{"formula": "tungsten molybdenum sulfide WMoS4", "sg": "P-6m2", "xc": "DFT (LDA)", "computed bandgap energy [eV]": 0.74, "observed": "WMoS4 (alloy, P63/mmc): band gap = 1.4 eV (photoluminescence at ambient conditions)"}
{"formula": "rubidium hexabromoantimonate(IV)", "sg": "Fm-3m", "xc": "PET-MAD-S 1.6 (machine-learned potential)", "volume [Å3/atom]": 34.4, "observed": "Rb2SbBr6 (I41/amd): volume = 34.54 Å³/atom (diffraction)"}
{"formula": "cubic aluminium antimonide(110)", "case": "10.9 Å thick film", "xc": "WC", "valence band maximum below the vacuum level [eV]": 4.88, "observed": "ionisation energy = 5.15 eV (single crystal, (110) face, photoelectric threshold)"}
{"formula": "magnesium zinc telluride MgZnTe2", "sg": "P3m1", "case": "(11-20) face, 8.9 Å thick film", "xc": "DFT (PBE)", "valence band maximum below the vacuum level [eV]": 5.60}
{"formula": "R-phase bismuth iron oxide", "xc": "HSEsol", "computed widest band gap in the vicinity of the Fermi level [eV]": 3.439, "computed HOMO-LUMO energy gap ΔEHL [eV]": 3.439, "maximum local spin moment [μ_B]": 3.916, "observed": "ordered moment = 3.9 μB (for Fe, give or take 0.2, including the spin that spreads onto neighbouring oxygen, at 5 K, by inelastic neutron scattering, on a single crystal)"}
{"formula": "ZrSSe", "sg": "P3m1", "case": "2D slab, 1L nanosheet", "xc": "rSCAN", "remark": "doubtful", "valence band maximum below the vacuum level [eV]": 6.16}
{"formula": "indium gallium selenide In3GaSe4", "sg": "P3m1", "case": "point defect Pb_In (site 1 of 3), x_Pb = 8.33%", "xc": "DFT (LDA)", "remark": "doubtful: the moment doesn't fit the electron count, so bands are partly filled on this k-mesh", "net spin magnetic moment per cell [μ_B]": 0.554, "maximum local spin moment [μ_B]": 0.058}
{"formula": "magnesium zinc selenide MgZnSe2", "sg": "R3m", "case": "(11-20) face, 6.1 Å thick film", "xc": "DFT (LDA)", "valence band maximum below the vacuum level [eV]": 5.90}
{"formula": "orthorhombic platinum monosilicide(001)", "sg": "Pnma", "case": "8.9 Å thick film", "xc": "DFT (PBEsol)", "computed bandgap energy [eV]": 0.00, "observed": "bulk PtSi (B31, Pnma): band gap = 0 eV (a metal, no gap)"}
{"formula": "zincblende aluminium arsenide(110)", "case": "14.2 Å thick film", "xc": "DFT (PBE)", "surface formation energy [J/m2]": 0.72}
{"formula": "D019 Ti3In", "sg": "P63/mmc", "case": "(0001) surface, 7.1 Å film", "xc": "DFT (r2SCAN)", "work function φ [eV]": 4.23}
{"formula": "SbAs4", "sg": "C2/m", "case": "neutral point defect As_i, Sb-rich limit, 30-atom supercell", "xc": "DFT (PBE)", "ΔEf [eV]": 2.09}